Simulation summary

When ScSe₃Y in Pnma is calculated with r2SCAN+rVV10, the cell volume per atom is 23.2 A^3/atom.
When β-tin germanium is calculated with DFT (r2SCAN), the magnetic moment is 0.00 Bohr magnetons per atom.
We ran DFT (r2SCAN) on PdSn in P6₃/mmc and found that its cell volume per atom is 20.1 A^3/atom. Experimentally, PdSn (Pnma) has a volume of 18.74 Å³/atom (diffraction).
We ran DFT (r2SCAN) on L12 Ni₃Ti in Pm-3m and found that its shear modulus is 107 GPa and its modulus of elasticity is 276 GPa.